1. monoclinic Cd2SeSO8 (space group Pm), +1% (001) biaxial strain: HSE06@PBE calculated band gap Eg 3.96 eV
2. orthorhombic PtNiSi2 (space group Pmc21), (001) biaxial strain, ε∥ = -2.25%, ε⊥ = 0: PBE calculated band gap Eg 0.00 eV
3. orthorhombic In2O2ClBr (space group Pmm2), +2.25% shear deformation between [100] and [001]: GW (G0W0@PBE) calculated band gap Eg 3.63 eV
4. orthorhombic IrMoO5 (space group Amm2), (001) biaxial strain, ε∥ = -2.4%, ε⊥ = 0: r2SCAN calculated band gap Eg 0.00 eV
5. cubic MnIrNiIn (space group F-43m): PBEsol calculated band gap Eg 0.00 eV
6. sinoite (disilicon dinitride oxide): LDA calculated band gap Eg 5.01 eV
7. tetragonal Mg3S2Se (space group I-4m2): HSEsol calculated band gap Eg 3.89 eV
8. tetragonal MoRu (space group P4/mmm): LDA calculated band gap Eg 0.00 eV [experiment: Mo0.5Ru0.5 (alloy): band gap 0 eV (a metal, no gap)]
9. rhombohedral MnPbO3 (space group R-3c), under an applied pressure of 2.5 GPa: r2SCAN calculated band gap Eg 0.00 eV
10. AlB3N4 (space group Imm2), at 3 GPa: LDA calculated band gap Eg 2.20 eV
11. FeB-type HfSi (space group Pnma), +1.5% biaxial strain in the (001) plane: LDA calculated band gap Eg 0.00 eV
12. Ti3Sb (space group Pm-3n), -2.4% uniaxial strain along [001]: AM05 calculated band gap Eg 0.00 eV [experiment: unstrained Ti3Sb (Pm-3n): band gap 0 eV (a metal, no gap)]
13. rhombohedral MgZn3O4 (space group R3m): PBE+D4 calculated band gap Eg 1.08 eV [experiment: Mg0.25Zn0.75O (alloy, wurtzite, P63mc): band gap 3.8 eV (film, 300 K, optical absorption)]
14. trigonal InAl2P3 (space group P3m1), keeping the InAl2As3 lattice: GW (G0W0@PBE) calculated band gap Eg 1.68 eV
15. Hf3ZrS4Se4 (space group P3m1), +0.8% biaxial strain in the (0001) plane: PBE calculated band gap Eg 0.64 eV
16. tetragonal CrTiN2 (space group P4/mmm), uniaxial strain ∥ [001]: -1%: PBE calculated band gap Eg 0.00 eV
17. monoclinic ZrV3O8 (space group C2/m), uniaxial strain ∥ [010]: -1%: PBE calculated band gap Eg 0.00 eV
18. monoclinic TiMo2NbO8 (space group C2/m): PBEsol (remark: not the ground state) calculated band gap Eg 0.00 eV
19. trigonal InGa2As2Bi (space group P3m1), keeping the InGa2As2Sb lattice: PBE calculated band gap Eg 0.00 eV
20. tetragonal Ba2HfMnO6 (space group P4/mmm), keeping the Ba2TiMnO6 lattice: PBE calculated band gap Eg 0.00 eV
21. Y3Sc4N7 (space group C2/m), -3.6% biaxial strain in the (001) plane, other dimensions held: LDA calculated band gap Eg 0.00 eV
22. rhombohedral PbGeTe2 (space group R3m): PBE0 calculated band gap Eg 1.33 eV
23. orthorhombic TaW3Mo2 (space group Amm2): AM05 calculated band gap Eg 0.00 eV
24. tetragonal La2ScAlO6 (space group I4/m), uniaxial strain ∥ [100]: +2%: PBE calculated band gap Eg 3.65 eV